According to PET-MAD-S 1.6 (machine-learned potential), KSn3P3 (Pnma) has a bulk modulus of 20 GPa.
At the PBE level, a sheet of MoSeTe shows a lattice constant a of 3.436 Å, a mean distance to the nearest neighbour of 2.614 Å and a height between the outermost atoms of 3.483 Å.
At the PBE level, ordered CdSe$_{0.2}$Te$_{0.8}$ (R3m, No. 160) shows a formation energy of -0.49 eV/atom.
At the PET-OMat-S (machine-learned potential) level, Hf4ZrC5 (R-3m) (-1% biaxial strain in the (0001) plane) shows an energy relative to the unstrained cell of 3.846 meV/atom and a mean in-plane stress, positive in tension of -4.943 GPa.
At the PET-OMat-S (machine-learned potential) level, Mg$_3$Pt$_3$As$_4$ (P-43m, No. 215) shows a shear modulus (Hill average) of 13.66 GPa, a Young's modulus (Hill average) of 38.77 GPa, an elastic constant C11 of 104.8 GPa, an elastic constant C12 of 68.67 GPa, an elastic constant C13 of 64.42 GPa and an elastic constant C33 of 112.5 GPa.
At the PBE level, ordered Sn$_{0.5}$Ge$_{0.25}$Si$_{0.25}$ (Pmm2, No. 25) (remark: doubtful) shows a density of states within about 0.2 eV of the Fermi level of 0.073 states/eV per atom.
According to MS2, cubic RbPbI$_3$ (Pm-3m, No. 221) has an elastic constant C44 of 3.50 GPa, a Poisson's ratio (Hill average) of 0.309, a longitudinal speed of sound in a polycrystal of 2.437 km/s, a transverse speed of sound in a polycrystal of 1.281 km/s and an elastic Debye temperature of 115.9 K.
According to PBE, BiRuLa2O6 (R3) (at 5 GPa) has a density of 7.957 g/cm³, a mean distance to the nearest neighbour of 2.145 Å, a shortest distance from La to its first shell of neighbours of 2.373 Å and a longest distance from La to its first shell of neighbours of 2.588 Å.
According to PBE, CoPt2NiSi4 (Pm) (+4.5% biaxial strain in the (001) plane, other dimensions held) has a density of states within about 0.2 eV of the Fermi level of 0.351 states/eV per atom, an energy relative to the unstrained cell of 64.03 meV/atom and a mean in-plane stress, positive in tension of 14.77 GPa.
According to PBEsol, ordered Ga$_{0.75}$Al$_{0.25}$N (Cm, No. 8) (+1.5% uniaxial deformation along [001]) has a longest distance from Ga to its first shell of neighbours of 1.966 Å and a mean transverse strain of -0.357 %.
Experiment gives Ga2O3 (C2/m) a volume of 10.44 Å³/atom (273 K, diffraction). At the revPBE level, alpha-Ga2O3 (R-3c) shows a volume of 10.4 Å³/atom.
According to PET-OMat-S (machine-learned potential), TaNb2P3 (C2/m) has a bulk modulus of 164 GPa.
As measured, unstrained AuTe2I (Pmma) has a volume of 30.24 Å³/atom (diffraction). According to r2SCAN, AuTe2I (Pmma) (+0.5% uniaxial strain along [001]) has a volume of 32.0 Å³/atom.
At the PBEsol level, Cd2InAsO2 (I4/mmm) shows a volume of 17.6 Å³/atom.
At the r2SCAN level, CrMn$_2$Se$_3$ (C2/m, No. 12) (remark: doubtful: it includes the strain energy of another functional's geometry) shows a formation energy of -0.75 eV/atom.
According to PET-OMat-S (machine-learned potential), MnO$_2$ (P4$_2$nm, No. 102) (+1.5% equibiaxial strain in (001)) has an energy relative to the unstrained cell of 4.452 meV/atom and a mean in-plane stress, positive in tension of 4.748 GPa.
At the HSE03 level, an isolated sheet of SnGeSb$_4$S$_8$ shows a calculated smallest direct gap of 0.941 eV.
At the PBE level, ScNbH$_2$ (Pmmm, No. 47) (+3.6% equibiaxial strain in (100)) shows a lattice constant a of 3.015 Å, a lattice constant b of 3.201 Å, a lattice constant c of 5.093 Å, a density of 4.727 g/cm³, a mean distance to the nearest neighbour of 1.981 Å and a shortest distance from Sc to its first shell of neighbours of 2.065 Å.
According to LDA, NiSi$_2$ (Fm-3m, No. 225) has a density of states within about 0.2 eV of the Fermi level of 0.291 states/eV per atom, a mean Fermi velocity of 6.616 10⁵ m/s, a shear modulus (Hill average) of 54.93 GPa, a Young's modulus (Hill average) of 148.5 GPa, an elastic constant C11 of 210.0 GPa and an elastic constant C12 of 146.2 GPa.
In experiments on GeO2 (P42/mnm), the highest zone-centre phonon is 873 cm⁻¹ (rutile-type, 300 K, micro-Raman spectroscopy). According to r2SCAN, argutite (GeO$_2$) (remark: without LO-TO splitting) has a highest zone-center phonon of 853 cm-1.
At the PBEsol level, ordered SnS$_{0.5}$Se$_{0.5}$ (Pmm2, No. 25) (-1.5% strain along [010], no Poisson relaxation) (remark: without LO-TO splitting) shows a highest zone-center phonon of 108 cm-1.
At the PET-OMat-S (machine-learned potential) level, TaWRh6 (P4/mmm) shows a formation energy of -0.43 eV/atom.
According to r2SCAN, Ga$_4$Al$_2$P$_3$As$_3$ (P3m1, No. 156) (+0.5% uniaxial deformation along [11-20]) has a mean transverse strain of -0.110 %.
According to r2SCAN, Pb3Nb2SnO9 (Pm) has a mean distance from the Nb site to its first shell of neighbours of 2.018 Å.
According to PBEsol, an isolated sheet of TaSe$_2$ (ε$_{biax}$ = -2% in plane) has a lowest optical phonon at the zone centre (negative if imaginary) of 137.3 cm⁻¹.
According to LDA, RbTaO$_3$ (Amm2, No. 38) (remark: without LO-TO splitting) has a highest zone-center phonon of 512 cm-1.
According to PBE, B1 FeO (+4.5% strain along [111], no Poisson relaxation) has a magnetic moment of 2.00 μB/atom.
According to PET-OMAD-S (machine-learned potential), Cd$_3$SeTe$_2$ (Cm, No. 8) (Cm atomic arrangement with 39% mixed pairs) has a volume of 32.1 Å³/atom.
At the MACE-MPA-0 (machine-learned potential) level, TlNaI2 (P4/mmm) (remark: without LO-TO splitting) shows a highest zone-center phonon of 117 cm-1.
At the PBE level, Cd$_2$WMoO$_8$ (P2, No. 3) (+2.4% strain along [001], no Poisson relaxation) (remark: doubtful) shows a hole mass (harmonic mean over directions) of 1.979 m_e.
At the MACE-MPA-0 (machine-learned potential) level, InBPSb (R3m) (at 3 GPa) shows a volume of 21.4 Å³/atom.
Measurements on unstrained SiC (3C, F-43m) find a smallest direct gap of 6.0 eV (298 K). According to HSE06@PBE, 3C-SiC (F-43m) (+1.5% biaxial strain in the (110) plane) has a calculated smallest direct gap of 5.512 eV.